{"formula": "triclinic Br2Cs2I4InSc", "sg": "P-1", "xc": "SevenNet-l3i5 (machine-learned potential)", "shear modulus (Hill average) [GPa]": 3.18, "Young's modulus (Hill average) [GPa]": 8.64, "Poisson's ratio (Hill average)": 0.356, "longitudinal speed of sound in a polycrystal [km/s]": 1.881, "transverse speed of sound in a polycrystal [km/s]": 0.889, "elastic Debye temperature [K]": 83.72}
{"formula": "rhombohedral AsGeMgP", "sg": "R3m", "xc": "PET-OMat-S (machine-learned potential)", "shear modulus (Hill average) [GPa]": 21.35, "Young's modulus (Hill average) [GPa]": 55.85, "elastic constant C11 [GPa]": 82.39, "elastic constant C12 [GPa]": 39.98, "elastic constant C13 [GPa]": 25.44, "elastic constant C33 [GPa]": 89.80}
{"formula": "NaSrLaBr6", "sg": "P3", "xc": "MACE-MPA-0 (machine-learned potential)", "shear modulus (Hill average) [GPa]": 13.39, "Young's modulus (Hill average) [GPa]": 34.92, "elastic constant C11 [GPa]": 43.89, "elastic constant C12 [GPa]": 19.23, "elastic constant C13 [GPa]": 24.36, "elastic constant C33 [GPa]": 43.51}
{"formula": "triclinic AgBi3S6", "sg": "P-1", "xc": "DFT-PBEsol", "shear modulus (Hill average) [GPa]": 15.85, "Young's modulus (Hill average) [GPa]": 43.00, "Poisson's ratio (Hill average)": 0.357, "longitudinal speed of sound in a polycrystal [km/s]": 3.324, "transverse speed of sound in a polycrystal [km/s]": 1.569, "elastic Debye temperature [K]": 182.4}
{"formula": "orthorhombic Cd2MgSe4Zn", "sg": "Amm2", "xc": "PET-OMat-S (machine-learned potential)", "shear modulus (Hill average) [GPa]": 18.28, "Young's modulus (Hill average) [GPa]": 48.47, "Poisson's ratio (Hill average)": 0.326, "longitudinal speed of sound in a polycrystal [km/s]": 3.857, "transverse speed of sound in a polycrystal [km/s]": 1.960, "elastic Debye temperature [K]": 216.6}
{"formula": "trigonal CN4Nb4Ti", "sg": "P3m1", "measured": "CN4Nb4Ti (alloy, Fm-3m): Young's modulus = 460 GPa (sound velocity)", "xc": "MACE-MPA-0 (machine-learned potential)", "shear modulus (Hill average) [GPa]": 119.2, "Young's modulus (Hill average) [GPa]": 319.2, "elastic constant C11 [GPa]": 544.9, "elastic constant C12 [GPa]": 232.2, "elastic constant C13 [GPa]": 198.5, "elastic constant C33 [GPa]": 638.4}
{"formula": "LaAu4In", "sg": "F-43m", "xc": "DFT-PBEsol", "shear modulus (Hill average) [GPa]": 25.04, "Young's modulus (Hill average) [GPa]": 70.12, "elastic constant C11 [GPa]": 132.9, "elastic constant C12 [GPa]": 109.0, "elastic constant C44 [GPa]": 40.86, "Poisson's ratio (Hill average)": 0.400}
{"formula": "monoclinic As2BaBi", "sg": "C2/m", "xc": "DFT-PBEsol", "shear modulus (Hill average) [GPa]": 14.85, "Young's modulus (Hill average) [GPa]": 38.63, "Poisson's ratio (Hill average)": 0.301, "longitudinal speed of sound in a polycrystal [km/s]": 2.756, "transverse speed of sound in a polycrystal [km/s]": 1.470, "elastic Debye temperature [K]": 157.4}
{"formula": "NiSn2", "sg": "Fm-3m", "xc": "DFT-HSE06", "shear modulus (Hill average) [GPa]": 36.84, "Young's modulus (Hill average) [GPa]": 97.85, "Poisson's ratio (Hill average)": 0.328, "longitudinal speed of sound in a polycrystal [km/s]": 4.181, "transverse speed of sound in a polycrystal [km/s]": 2.115, "elastic Debye temperature [K]": 260.5}
{"formula": "trigonal CdCl6RbTl", "sg": "P312", "xc": "PET-MAD-S 1.6 (machine-learned potential)", "shear modulus (Hill average) [GPa]": 6.37, "Young's modulus (Hill average) [GPa]": 16.80, "elastic constant C11 [GPa]": 31.41, "elastic constant C12 [GPa]": 16.16, "elastic constant C13 [GPa]": 10.87, "elastic constant C33 [GPa]": 14.62}
{"formula": "cubic F6SnZn", "sg": "Fm-3m", "xc": "DFT-PBEsol", "shear modulus (Hill average) [GPa]": 32.52, "Young's modulus (Hill average) [GPa]": 86.84, "elastic constant C11 [GPa]": 188.1, "elastic constant C12 [GPa]": 37.79, "elastic constant C44 [GPa]": 17.09}
{"formula": "chalcopyrite As2CdSn", "measured": "Young's modulus = 75.3 GPa", "xc": "DFT-PBEsol", "shear modulus (Hill average) [GPa]": 23.85, "Young's modulus (Hill average) [GPa]": 62.51, "elastic constant C11 [GPa]": 75.74, "elastic constant C12 [GPa]": 44.86, "elastic constant C13 [GPa]": 44.59, "elastic constant C33 [GPa]": 74.62}